GGA-PBEsol gives Ba2GeAl in R3m a K0 of 20 GPa.

HSE predicts that c-Zr3N4 in I-43d (+2% biaxial strain in the (001) plane, other dimensions held) (remark: without LO-TO splitting) has a top zone-centre optical mode of 679 cm⁻¹.

GGA-PBEsol gives RbNaMgO2 in C2/c a static relative permittivity of 12.9.

GGA-PBEsol predicts that MoPt3 in Pmmn (+0.8% biaxial strain in the (100) plane) has a density of states N(E) averaged over approximately EF ± 0.2 eV of 0.734 states/eV per atom, a total energy per atom referenced to zero strain of 3.246 meV atom⁻¹ and an average in-plane normal stress (+ tensile, − compressive) of 4.138 GPa.

r²SCAN gives In2SeS in P2/m a hole effective mass (harmonic mean over directions) of 0.524 m_e.

PBEsol+DMFT gives VGeP in I4mm a computed electronic band gap of 0.00 eV.

BEEF-vdW gives TaNb6Zn in Pm-3 a density of states N(E) averaged over approximately EF ± 0.2 eV of 1.176 states/eV per atom.

r2SCAN+D3(BJ) predicts that TlSiS3 in P-31m (+1.5% biaxial strain in the (0001) plane, other dimensions held) (remark: without LO-TO splitting) has a top zone-centre optical mode of 525 cm⁻¹.

r²SCAN gives CsAgTe in P4/nmm (remark: doubtful) a hole effective mass (harmonic mean over directions) of 0.576 m_e.

r²SCAN gives Ba3SiO in Imma (at 6 GPa) (remark: doubtful: the gap is so narrow that the bands may be crossed or inverted) a computed electronic band gap of 0.09 eV. When Ba3SiO (orthorhombic inverse perovskite, Pnma) at ambient pressure is measured, the band gap is 0.62 eV (ceramic, 300 K, diffuse reflectance).

PET-MAD-S 1.6 (machine-learned potential) gives Ba6SnS8 in Fm-3m (remark: without LO-TO splitting) a top zone-centre optical mode of 246 cm⁻¹.

LDA gives RhCu2Al3 in Cmmm a density of states N(E) averaged over approximately EF ± 0.2 eV of 0.216 states/eV per atom.

HSE12 predicts that Nb3CoAl3Ga2 in P-62m (remark: doubtful: the cell isn't fully relaxed) has an average volume per atom of 15.4 Å³/atom.

GGA-PBEsol predicts that SiSn in P-6m2 (remark: doubtful: the gap is so narrow that the bands may be crossed or inverted) has a computed direct gap Eg,dir of 0.098 eV.

r²SCAN predicts that Al5N2As2Sb in R3m has an average volume per atom of 18.4 Å³/atom.

PET-OMat-S (machine-learned potential) predicts that BaSr3Ag4In4 in Pm has a K0 of 36 GPa.

LDA predicts that AgInCl4 in I-4 has a lowest optical-branch frequency at the BZ center (negative for an imaginary mode) of 34.35 cm⁻¹.

r2SCAN+rVV10 predicts that Sn2TiSe6 in C2/m (remark: doubtful: it includes the strain energy of another functional's geometry) has a ΔEf of -0.68 eV per atom.

r²SCAN gives GaVO4 in Cmcm an average volume per atom of 11.5 Å³/atom.

MEAM (force field) gives MnFe2Co3 in P2/m a Hill shear modulus of 70.53 GPa, a Hill-averaged Young's modulus of 189.4 GPa, a Hill-averaged Poisson ratio of 0.343, a vL (polycrystal) of 5.974 km/s, an isotropic aggregate VS of 2.923 km/s and a Debye temperature (elastic) of 432.9 K.

GGA-PBEsol predicts that SbInSe2 in R-3m has a K0 of 46 GPa.

HSE06+D3(BJ) predicts that Nb2PtS4Se2 in P3m1 (remark: without LO-TO splitting) has a top zone-centre optical mode of 415 cm⁻¹.

Stillinger-Weber (force field) predicts that ordered Hg0.5Cd0.5Se in Cm has an average volume per atom of 27.9 Å³/atom.

GGA-PBEsol gives Na2Mg2Si2O7 in P-31m a Hill shear modulus of 65.48 GPa, a Hill-averaged Young's modulus of 165.6 GPa, an elastic tensor component C11 of 222.7 GPa, an elastic tensor component C12 of 68.21 GPa and an elastic tensor component C13 of 47.41 GPa.

HSE gives Sc3HfTa2P6 in C2/m an average volume per atom of 17.3 Å³/atom.

r²SCAN predicts that B2NP in P-4m2 (-2% biaxial strain in the (001) plane) has an ε⊥ (normal to the (001) plane) of 0.853 %.

HISS gives TiCu2Al in Fm-3m (-1% biaxial strain in the (110) plane) a density of states N(E) averaged over approximately EF ± 0.2 eV of 0.312 states/eV per atom, a Fermi velocity averaged over the Fermi surface of 6.916 10⁵ m/s, a total energy per atom referenced to zero strain of 2.554 meV atom⁻¹ and an average in-plane normal stress (+ tensile, − compressive) of -3.111 GPa.

GGA-PBEsol gives Sr2Li2CoO2S2 in I4/mmm (+1.5% uniaxial strain along [001]) (remark: without LO-TO splitting) a top zone-centre optical mode of 576 cm⁻¹.

vdW-DF-C09 gives 2H-SnS2 in P-3m1 an average volume per atom of 22.4 Å³/atom.

r²SCAN predicts that CdAs2 in I4122 (+0.8% uniaxial strain along [001]) has an average volume per atom of 25.5 Å³/atom.

HSE12s predicts that WPt5 in P-62m (at 6 GPa) has an average volume per atom of 14.7 Å³/atom.

AM05 gives RbKNb2O6 in R3m (remark: doubtful) a hole effective mass (harmonic mean over directions) of 1.721 m_e.